We ran LDA on a free-standing 2D crystal of Sn2GeS6 and found that its calculated lowest direct bandgap is 1.346 eV.
We ran PBE on tetragonal CrMg6LiO8 (space group P4/mmm, No. 123) and found that its mass per unit volume is 3.665 g cm⁻³, its ⟨dNN⟩ is 2.047 angstrom, its lattice parameter a is 4.193 angstrom, its unit cell dimension c is 8.574 angstrom and its average distance from the Cr site to its 6 nearest neighbors is 2.054 angstrom.
When rhombohedral Sn3SiO8 (space group R-3, No. 148) (+3% uniaxial strain along [11-20]) is calculated with PBE (remark: doubtful), the directionally averaged hole effective mass (harmonic mean) is 2.104 mₑ.
When zinc-blende CdSe (space group F-43m) is calculated with PBE, the calculated lowest direct bandgap is 0.459 eV. When it is measured, the band gap is 1.7 eV (sphalerite, 300 K, direct).
When monoclinic CrWB8 (space group C2/m, No. 12) (+2.4% biaxial strain in the (001) plane) is calculated with MACE-MPA-0 (machine-learned potential), the energy relative to the unstrained structure is 17.08 meV atom⁻¹ and the average in-plane stress (tensile positive) is 13.59 GPa.
We ran PBEsol on tetragonal Ga2NiPt (space group P4/mmm, No. 123) and found that its lattice parameter a is 3.016 angstrom, its unit cell dimension c is 5.851 angstrom, its mass per unit volume is 12.27 g cm⁻³, its ⟨dNN⟩ is 2.553 angstrom, its d_min(Ni–first shell) is 2.518 angstrom and its d_max from Ni to its first coordination shell is 2.518 angstrom.
When orthorhombic AlCaLiP2 (space group Pmmm, No. 47) (-1.5% biaxial strain in the (001) plane) is calculated with PBE, the lattice parameter a is 3.759 angstrom, the b-axis length is 4.936 angstrom, the unit cell dimension c is 6.445 angstrom, the mass per unit volume is 1.888 g cm⁻³, the ⟨dNN⟩ is 2.564 angstrom and the d_min(Al–first shell) is 2.449 angstrom.
When rhombohedral GdNaSSe (space group R3m, No. 160) (+3% biaxial strain in the (0001) plane) is calculated with PBE, the largest on-site spin moment is 6.925 μB.
We ran PBEsol on cubic FeBa2TeO6 (space group Fm-3m, No. 225) and found that its Voigt–Reuss–Hill shear modulus is 74.41 GPa, its modulus of elasticity (Hill average) is 190.3 GPa, its single-crystal elastic constant C11 is 216.3 GPa, its single-crystal elastic constant C12 is 107.1 GPa, its single-crystal elastic constant C44 is 91.53 GPa and its largest on-site spin moment is 3.670 μB.
When monoclinic Cd2Au3 (space group C2/m, No. 12) is calculated with optB88-vdW (remark: doubtful: it includes the strain energy of another functional's geometry), the E_form is -0.13 eV/atom.
When orthorhombic Ti2CaO4 (space group Cmcm, No. 63) (+0.8% uniaxial strain along [010]) is calculated with PBE, the volume per atom is 10.9 Å^3/atom. When unstrained Ti2CaO4 (Cmcm) is measured, the volume is 10.87 Å³/atom (diffraction).
When rhombohedral TlCuF4 (space group R-3m, No. 166) is calculated with PBEsol, the DOS near EF (about ±0.2 eV) is 0.617 states/eV per atom, the spin polarization around the Fermi energy is -79.21 % and the largest on-site spin moment is 0.353 μB.
We ran PBE on MgAg4Cd2Sn (space group R-3m) (-0.5% uniaxial strain along [0001]) and found that its lattice parameter a is 4.807 angstrom, its unit cell dimension c is 23.92 angstrom, its mass per unit volume is 8.319 g cm⁻³, its ⟨dNN⟩ is 2.887 angstrom, its d_min(Sn–first shell) is 2.981 angstrom and its d_max from Sn to its first coordination shell is 3.018 angstrom.
We ran HSEsol on tetragonal PbSnCs2I6 (space group P4/m, No. 83) and found that its calculated band gap is 1.53 eV. When PbSnCs2I6 (alloy, Pnma) is measured, the band gap is 1.35 eV (film, optical absorption onset).
We ran LDA on rhombohedral Zn2Cd3O5 (space group R-3m, No. 166) (remark: doubtful: it includes the strain energy of another functional's geometry) and found that its E_form is -1.45 eV/atom.
We ran PBE on a free-standing 2D crystal of CrTe2 (remark: not the ground state) and found that its DOS near EF (about ±0.2 eV) is 0.603 states/eV per atom, its spin polarization around the Fermi energy is 67.33 % and its largest on-site spin moment is 2.539 μB.
We ran rev-vdW-DF2 on rhombohedral PbSnSTe (space group R3m, No. 160) (at 3 GPa) and found that its lattice parameter a is 4.279 angstrom, its unit cell dimension c is 20.82 angstrom, its mass per unit volume is 7.329 g cm⁻³, its ⟨dNN⟩ is 2.952 angstrom, its d_max from Pb to its first coordination shell is 3.164 angstrom and its relative volume variation is -5.440 %.
When Zr6RhCo6In16 (space group Fm-3m) is calculated with PBE, the largest on-site spin moment is 0.000 μB.
We ran LDA on Au2SrSnO4 (space group P-3m1) (+3.6% biaxial strain in the (10-10) plane) and found that its unit cell dimension c is 12.62 angstrom, its mass per unit volume is 8.239 g cm⁻³, its ⟨dNN⟩ is 2.055 angstrom, its d_min(Sr–first shell) is 2.425 angstrom, its d_max from Sr to its first coordination shell is 2.434 angstrom and its out-of-plane strain normal to (10-10) is -5.424 %.
When rock-salt TaC (-2.4% biaxial strain in the (001) plane, other dimensions held) is calculated with PBE (remark: without LO-TO splitting), the top zone-centre optical mode is 621 cm-1.
When rhombohedral Zn2Mg3O5 (space group R-3m, No. 166) is calculated with PBEsol, the calculated band gap is 2.84 eV.
When monoclinic GaInN2 (space group Cm, No. 8) (-1.6% uniaxial strain along [100]) is calculated with PET-OMat-S (machine-learned potential), the volume per atom is 13.7 Å^3/atom.
We ran PBE on CoNi3GeSi3 (space group Pm) and found that its E_form is -0.44 eV/atom.
When trigonal VMnPAs (space group P3m1, No. 156) is calculated with PBEsol, the E_form is -0.55 eV/atom.